DFT results

Within DFT (r2SCAN), La₂ZnPtO₆ (No. 14) is found to have a crystallographic density Dx of 8.34 g/cm^3, an energy relative to competing phases of -35 meV per atom and an E_coh of 5.66 eV atom⁻¹.
Within DFT (r2SCAN), GaAl₂N₃ (No. 36) is found to have an average electron effective mass of 0.30 m₀.
Cs₂Zn(N₃)₄ (No. 121) was studied in DFT (r2SCAN), where its V/N equals 21.5 A^3/atom. When Cs2Zn(N3)4 (Pca21) is measured, the volume is 18.53 Å³/atom (diffraction).
RbInSi2Te6 (P1) was studied in hybrid DFT (HSE06), where its theoretical direct gap Eg^dir equals 2.25 eV.